{"formula": "4H-Au", "sg": "P63/mmc", "expt.": "Au (Fm-3m): volume 16.96 Å³/atom (diffraction)", "xc": "PET-OMat-S (machine-learned potential)", "volume [Å³/atom]": 18.0}
{"formula": "ordered Si0.5Ge0.5", "sg": "#15", "xc": "PET-OMat-S (machine-learned potential)", "volume [Å³/atom]": 21.9}
{"formula": "ordered Ta0.2Nb0.8N", "sg": "#8", "xc": "GGA-PBEsol", "volume [Å³/atom]": 10.6}
{"formula": "LaSc2N3", "sg": "#164", "xc": "PET-OMAD-S (machine-learned potential)", "volume [Å³/atom]": 13.2}
{"formula": "AgSbBr4", "sg": "P2/m", "case": "at 1 GPa", "xc": "GGA-PBE", "volume [Å³/atom]": 31.2}
{"formula": "ordered InSe0.5S0.5", "sg": "#160", "xc": "PBE+D3(BJ)", "volume [Å³/atom]": 27.7}
{"formula": "MnCoGe", "sg": "#194", "xc": "GGA-PBEsol", "volume [Å³/atom]": 11.8}
{"formula": "WMo6C7", "sg": "#187", "case": "(11-20) biaxial strain, ε = -0.8%", "xc": "GGA-PBEsol", "volume [Å³/atom]": 10.1}
{"formula": "WZ InAs", "case": "(0001) biaxial strain, ε = -3%", "expt.": "unstrained InAs (F-43m): volume 27.79 Å³/atom (diffraction)", "xc": "GGA-PBE", "volume [Å³/atom]": 28.1}
{"formula": "Ca2TiVO6", "sg": "#123", "xc": "PET-OMat-S (machine-learned potential)", "volume [Å³/atom]": 11.6}
{"formula": "Zr2CN", "sg": "#166", "case": "(0001) biaxial strain, ε = +3%", "xc": "PET-OMat-S (machine-learned potential)", "volume [Å³/atom]": 13.1}
{"formula": "GaAlAsP", "sg": "#6", "case": "uniaxial strain ε = -1.5% along [010]", "xc": "GFN1-xTB (tight binding)", "volume [Å³/atom]": 22.1}
{"formula": "PbHfO3", "sg": "#38", "expt.": "PbHfO3 (Pbam): volume 14.10 Å³/atom (100 K, diffraction)", "xc": "GGA-PBEsol", "volume [Å³/atom]": 14.1}
{"formula": "Cs2TiCl3Br3", "sg": "R3m", "xc": "PET-OMAD-S (machine-learned potential)", "volume [Å³/atom]": 31.5}
{"formula": "FeCoNi2", "sg": "#25", "case": "(010) biaxial strain, ε = +2.4%", "xc": "GGA-PBEsol", "volume [Å³/atom]": 10.8}
{"formula": "Tb2MnVO6", "sg": "#14", "xc": "PBE+U", "volume [Å³/atom]": 12.0}
{"formula": "ordered Al0.5Ga0.5As", "sg": "#8", "xc": "GFN1-xTB (tight binding)", "volume [Å³/atom]": 22.8}
{"formula": "AgAs3", "sg": "#221", "xc": "PET-MAD-S 1.6 (machine-learned potential)", "volume [Å³/atom]": 19.1}
{"formula": "Li2PdH4", "sg": "#139", "case": "(001) biaxial strain, ε = -1.5%", "xc": "GGA-PBEsol", "volume [Å³/atom]": 8.9}
{"formula": "SiO2", "sg": "#180", "case": "at a pressure of 5 GPa", "expt.": "SiO2 (P6222) at ambient pressure: volume 13.23 Å³/atom (diffraction)", "xc": "PET-OMAD-S+D3(BJ) (machine-learned potential)", "volume [Å³/atom]": 13.2}
{"formula": "HfTi2N3", "sg": "#12", "case": "(001) biaxial strain, ε = -3%", "xc": "GGA-PBEsol", "volume [Å³/atom]": 9.7}
{"formula": "TaMoS4", "sg": "P-6m2", "case": "+1.5% biaxial strain in the (0001) plane", "xc": "rev-vdW-DF2", "volume [Å³/atom]": 19.1}
{"formula": "alpha-LiAlO2", "sg": "R-3m", "case": "+1.2% biaxial strain in the (0001) plane", "expt.": "unstrained LiAlO2 (P41212): volume 10.43 Å³/atom (345 K, diffraction)", "xc": "GGA-PBEsol", "volume [Å³/atom]": 8.2}
{"formula": "NbWSe2Te2", "sg": "P-6m2", "xc": "LDA", "volume [Å³/atom]": 22.1}
{"formula": "Cr6CdGe", "sg": "#200", "case": "(001) biaxial strain, ε = -0.8%", "xc": "MACE-MPA-0 (machine-learned potential)", "volume [Å³/atom]": 12.8}
{"formula": "ordered Ru2Ge0.5Si0.5", "sg": "#187", "case": "at a pressure of 4 GPa", "xc": "MACE-MPA-0 (machine-learned potential)", "volume [Å³/atom]": 13.5}
{"formula": "La2PtSnO6", "sg": "#148", "xc": "MACE-MPA-0 (machine-learned potential)", "volume [Å³/atom]": 14.2}
{"formula": "CaSe2", "sg": "I4/mmm", "case": "+1% uniaxial strain along [001]", "xc": "PBEsol+D3", "volume [Å³/atom]": 24.3}
{"formula": "hexagonal perovskite BaVS3", "expt.": "volume 21.97 Å³/atom (diffraction)", "xc": "MACE-MPA-0 (machine-learned potential)", "volume [Å³/atom]": 21.9}
{"formula": "ordered PbCl0.4Br1.6", "sg": "#85", "xc": "PET-MAD-S 1.6 (machine-learned potential)", "volume [Å³/atom]": 30.7}
{"formula": "SnSTe", "sg": "#156", "case": "uniaxial strain ε = +1% along [0001]", "xc": "PBE+D3(BJ)", "volume [Å³/atom]": 26.3}
{"formula": "Nd3CoGaS7", "sg": "#173", "xc": "GGA-PBE", "volume [Å³/atom]": 21.8}